DFT results

NiMnO2 (P3m1) by r2SCAN => volume 11 Å³ per atom
B1 Co7 H9 Sm5 (P4/nmm) by revTPSS => volume 12 Å³ per atom
Mg1 N4 Sc2 Si1 (P2₁/m) by r2SCAN => volume 11 Å³ per atom
CuHg3AlO5 (P21) by r2SCAN => volume 14 Å³ per atom
CsCaP (P4/nmm) by LAK => volume 35 Å³ per atom
Te2 V1 (P3̄m1) by r2SCAN+rVV10 => volume 26 Å³ per atom [measured: Te2 V1 (C2/m): volume 24.47 Å³/atom (diffraction)]
Ir3 Si4 (Pnma) by r2SCAN => volume 15 Å³ per atom
Ag1 Au1 Br3 (C2/m) by r2SCAN+rVV10 => volume 29 Å³ per atom
Al6 Cu1 Fe2 Pd3 (Immm) by r2SCAN => volume 13 Å³ per atom
CoAlB4 (Pbam) by r2SCAN => volume 8 Å³ per atom
Mg2 O1 (P3̄m1) by r2SCAN => volume 13 Å³ per atom
Ga1 Mn2 N1 Ta3 (Fd3̄m) by r2SCAN => volume 14 Å³ per atom